First-principles data

| Formula | Space group | Case | Method | Remark | Result | experiment |
|---|---|---|---|---|---|---|
| Mn3CoB2 | Fmm2, No. 42 | - | MACE-MPA-0 (machine-learned potential) | - | VRH shear modulus G 163.8 GPa; VRH Young's modulus 395.0 GPa; ν_VRH 0.205; polycrystalline P-wave velocity 7.501 km s⁻¹; transverse elastic wave velocity in the polycrystal 4.567 km s⁻¹; Debye temperature from elastic constants 731.8 K | - |
| brookite TiO2 | Pbca, No. 61 | ε = +1.6% along [001], all other strain components zero | M05-2X | - | calculated smallest direct gap 7.376 eV | unstrained TiO2 (brookite, Pbca): band gap 3.0 eV |
| GaSr2O4 | I4/mmm, No. 139 | lattice fixed to that of Sr2AlO4 | TPSS | doubtful: the average over energy may be far from the value at the Fermi level itself, and can even change the other way | DOS within ~0.2 eV of EF 1.351 states/eV per atom | - |
| Cu4PdNb | F-43m, No. 216 | - | DFT (PBEsol) | - | DOS within ~0.2 eV of EF 0.643 states/eV per atom; VRH shear modulus G 88.44 GPa; VRH Young's modulus 230.7 GPa; elastic tensor component C11 309.1 GPa; elastic tensor component C12 139.8 GPa; elastic tensor component C44 91.07 GPa | - |
| GaB2As3 | P3m1 | - | HSE06 hybrid DFT | - | calculated smallest direct gap 1.237 eV | - |
| Sc2Rh4CuPtB2 | I4/mmm | - | HSE06 hybrid DFT | - | V/N 13.6 Å³/atom | - |
| Bi2SnPbK2 | P3m1, No. 156 | - | r2SCAN meta-GGA | - | lowest zone-center optical phonon frequency (negative if imaginary) 26.22 cm^-1 | - |
| InCuTe2 | I-42d, No. 122 | ε_biax = -1.5% in the (110) plane, all other strains zero | revM06 | - | calculated smallest direct gap 2.575 eV | unstrained InCuTe2 (I-42d): band gap 1.06 eV |